Mg2BeB5 (space group R-3m) by r2SCAN → volumetric mass density 2.61 g/cm3, energy above the lowest-energy combination of other phases 39 meV atom⁻¹, cohesive energy per atom 4.88 eV per atom, electronic density of states at the Fermi level N(E_F) 0.22 per eV per atom
PdSbSe (space group P213) by r2SCAN → volumetric mass density 7.82 g/cm3, energy above the lowest-energy combination of other phases -71 meV atom⁻¹, cohesive energy per atom 3.50 eV per atom, electronic density of states at the Fermi level N(E_F) 0.42 per eV per atom [expt.: density 8.09 g/cm³ (milotaite, calculated from X-ray cell)]
Na2ZnSiSe4 (space group P4/nbm) by r2SCAN+rVV10 → weighted surface energy γ̄ (Wulff shape) 0.36 J/m2, Wulff area ratio A_{hkl}/A_total for the dominant form 31 %, flatness of the crystal's equilibrium form 1, elongation of the Wulff shape 2.29, degree of sphericity of the equilibrium crystal habit 0.88, energy of formation of a 5 nm nanocrystal -0.845 eV per atom
ScGe2 (space group Cmcm), (150) surface by r2SCAN → E_surf 1.1 J/m2
Al₂RbCs₂AsSe₃ (space group P2₁2₁2₁) by r2SCAN+rVV10 → calculated electronic band gap 2.1 eV
GaNi₆O₈ (space group Fm3̄m) by r2SCAN → E_f -1.2 eV per atom
Sc2Nb2C3 (space group R-3m) by r2SCAN → magnetic moment 0.0 μB/atom
Ra₃Ge₂Si₂Se (space group Ima2), V_Se⁰ by r2SCAN+rVV10 → vacancy-induced change in total magnetic moment 0.00 μ_B
GeSeS (space group P2₁/c) by r2SCAN+D4 → E_f -0.3 eV per atom
Sc₂Mg₃GeS₄ (space group Cm) by HSEsol → calculated E_g (direct) 1.12 eV, calculated E_g (with SOC) 1.00 eV, volumetric mass density 3.30 g/cm3, energy above the lowest-energy combination of other phases 96 meV atom⁻¹
MgV2O4 (space group I41/a), interstitial H by r2SCAN+U → H–host binding energy for a single guest atom -1.53 eV, excess volume of the cell with one added H atom over the pristine cell 4.2 Å³, change in total cell magnetisation on addition of one hydrogen atom 1 μ_B
α-cobalt metavanadate (space group C2/m) by r2SCAN+U+rVV10 → V/N 11 Å3/atom [expt.: CoV2O6 (C2): volume 11.12 Å³/atom (diffraction)]
SnHf₇O₁₅ (space group P2₁) by r2SCAN → bulk modulus B 161 GPa
V₂Al₆ScBe₂CsO₁₈ (space group R3̄m) by DD-RSH-CAM → calculated E_g (DD-RSH-CAM) 6.75 eV
LaNi2Ir3 (space group Cm) by r2SCAN → E_f -0.1 eV per atom
tetragonal lanthanum vanadate by HSE06 → magnetic moment 0.0 μB/atom
Na3Ge3TaSi2O14 (space group P1) by r2SCAN → bulk modulus B 80 GPa
Ga₃Sr₃Ge₂SbO₁₄ (space group P321) by r2SCAN → E_f -2.4 eV per atom
Zr3Tl2C2 (space group P-3m1) by r2SCAN → bulk modulus B 117 GPa
GaHfPd₂ (space group P6₃/mmc), (101̄1) face by PBEsol → work function Φ 3.9 eV
Ti₃SrSb₄ (space group Fmmm) by r2SCAN → mean energy for a set of vacant lattice sites 1.55 eV
Pt₃Co₂Mn (space group Cmmm), (131) face, slab: large by r2SCAN → O adsorption energy (r2SCAN) -0.02 eV
Al₉InMg₅Te₂₀ (space group P1), (2̄43) face by r2SCAN+rVV10 → E_surf 0.6 J/m2
WMn4Ni8Hg8 (space group P4/m) by r2SCAN → weighted surface energy γ̄ (Wulff shape) 0.64 J/m2, Wulff area ratio A_{hkl}/A_total for the dominant form 75 %, flatness of the crystal's equilibrium form 1, elongation of the Wulff shape 1.9, energy of formation of a 5 nm nanocrystal 0.237 eV per atom
Zn2NHF2 (space group Cc) by HSE06 → calculated E_g (direct) 3.74 eV
WCuCs₃SeS₄ (space group P2₁/m) by PBEsol → E_f -0.9 eV per atom
Ru9Zn7Sb8 (space group Fm-3m), (311) surface by RPBE → H adsorption energy (RPBE) -0.65 eV, S adsorption energy (RPBE) -2.26 eV, RPBE adsorption energy difference E_ads(H) − E_ads(S) 1.60 eV
ScRe3N6 (space group P6322), (10-13) surface by r2SCAN (remark: may be polar) → E_surf 2.1 J/m2
Pt₉Sr₅P₇ (space group P6̄) by r2SCAN+rVV10 → E_f -0.9 eV per atom
CoMnTi (space group Imma), (103) face by r2SCAN → work function Φ 4.1 eV
Ba2Sc2(B2O5)(BO3)2 (space group P21/c) by r2SCAN → E_f -3.1 eV per atom
YB6 (space group Pm-3m), (111) surface by r2SCAN → E_surf 1.4 J/m2